Computed values

Crystal & Symmetry & Case & Functional & Remark & Result & measured \\
\hline
cubic Zn3MgTe4 & No. 215 & - & PBEsol & - & energy of formation -0.49 eV per atom & - \\
orthorhombic Al3BP3Sb & No. 38 & - & OFR2 & - & volume 19.9 Å³ per atom & - \\
hexagonal ZnBaSi & No. 194 & - & MACE-MPA-0 (machine-learned potential) & - & volume 27.4 Å³ per atom & volume 26.90 Å³/atom (diffraction) \\
BiOF & R-3m & - & PET-MAD-S 1.6 (machine-learned potential) & - & volume 15.4 Å³ per atom & BiOF (P4/nmm): volume 14.57 Å³/atom (diffraction) \\
CoTi2S4 & C2/m & - & r²SCAN & - & density of states within about 0.2 eV of the Fermi level 0.595 states/eV per atom & - \\
ZrMo3S8 & Imm2 & +1% biaxial strain in the (010) plane & r2SCAN+D3(BJ) & - & energy relative to the unstrained cell 2.785 meV/atom; mean in-plane stress, positive in tension 2.461 GPa & - \\
zinc-blende SiGe & F-43m & +2% uniaxial strain along [001] & PBEsol & - & hole mass (harmonic mean over directions) 0.143 m_e; energy relative to the unstrained cell 2.867 meV/atom; uniaxial stress, positive in tension 2.240 GPa & - \\
tetragonal Ag5TaMg4 & No. 123 & - & r²SCAN & - & reflectance at 589 nm 64.69 %; refractive index at 589 nm 2.546; extinction coefficient at 193 nm 1.435 & - \\
MnPd5Si & P4/mmm & +1.2% biaxial strain in the (001) plane & MACE-MPA-0 (machine-learned potential) & - & energy relative to the unstrained cell 2.976 meV/atom; mean in-plane stress, positive in tension 2.516 GPa & - \\
hexagonal MoTiS2Te2 & No. 187 & using the HfMoS2Te2 cell parameters & LDA & - & density of states within about 0.2 eV of the Fermi level 0.664 states/eV per atom; spin polarisation near the Fermi level 13.78 %; largest spin moment on one atom 0.102 μB & - \\
tetragonal LiO2F & No. 138 & - & r2SCAN+D3(BJ) & - & calculated band gap 1.95 eV & - \\
orthorhombic PbCu2S2Te & No. 44 & - & PBEsol & doubtful & lattice constant b 13.44 Å; lattice constant c 5.236 Å & - \\
CoPtGeSi & Pmc21 & - & HSE06 & - & volume 13.6 Å³ per atom & - \\
rhombohedral MoAg2LiO3F3 & No. 146 & - & optB88-vdW & - & calculated smallest direct gap 2.376 eV & - \\
cubic LaSi3 & No. 221 & - & HSE06 & - & density of states within about 0.4 eV of the Fermi level 0.421 states/eV per atom & - \\
tetragonal Bi2Ca2RbCs & No. 99 & - & PBEsol & - & volume 42.8 Å³ per atom & - \\
trigonal Sn3ZrS8 & No. 156 & - & rev-vdW-DF2 & - & volume 23.0 Å³ per atom & - \\
Au3Sn & Fm-3m & - & HSE06 & - & energy of formation -0.01 eV per atom & - \\
triclinic BiSb3P4O4 & No. 1 & - & HSE06+D3(BJ) & - & calculated band gap 0.98 eV & - \\
tetragonal GaAlAu10Mg2 & No. 115 & - & PBEsol & - & calculated band gap 0.00 eV & - \\
triclinic GaCl3 & No. 2 & at 8 gigapascals & PBEsol & - & calculated band gap 2.98 eV & - \\
triclinic GaAlNa2SSe3 & No. 1 & - & MACE-MPA-0 (machine-learned potential) & - & bulk modulus 30 GPa & - \\
full-Heusler AlCo2Mn & - & -0.75% (001) biaxial strain & PBEsol+DMFT & - & largest lasting moment of a d shell in the paramagnet 3.154 μB; largest instantaneous moment of a d shell 3.394 μB & - \\
hexagonal Au2Nb & No. 191 & +1% (0001) biaxial strain & PET-OMAD-S (machine-learned potential) & - & energy relative to the unstrained cell 4.489 meV/atom; mean in-plane stress, positive in tension 4.187 GPa & - \\
trigonal MoLi2F6 & No. 149 & -0.5% (0001) biaxial strain & HSE06 & - & largest spin moment on one atom 1.768 μB & - \\
monoclinic AlAu2LaO4 & No. 12 & - & HSE06 & - & calculated band gap 2.29 eV & - \\
rhombohedral HgNdPO & No. 166 & - & PBEsol & - & density of states within about 0.2 eV of the Fermi level 1.177 states/eV per atom; spin polarisation near the Fermi level 97.84 %; largest spin moment on one atom 2.876 μB & - \\
rhombohedral In4Ga3As4Sb3 & No. 160 & - & MACE-MPA-0 (machine-learned potential) & - & volume 29.7 Å³ per atom & - \\
hexagonal CuNi6Ge & No. 187 & +2% strain applied along the [1-100] axis & MACE-MPA-0 (machine-learned potential) & - & energy relative to the unstrained cell 2.464 meV/atom; uniaxial stress, positive in tension 3.522 GPa & - \\
trigonal Bi2Pb7 & No. 162 & -2.4% (0001) biaxial strain & HSE06 & - & calculated band gap 0.00 eV & - \\
MgPbSnTe3 & P3m1 & -3% uniaxial strain along [0001] & rSCAN & - & calculated band gap 0.34 eV & - \\
orthorhombic AlCu2F5 & No. 71 & - & PBEsol & - & energy of formation -2.15 eV per atom & - \\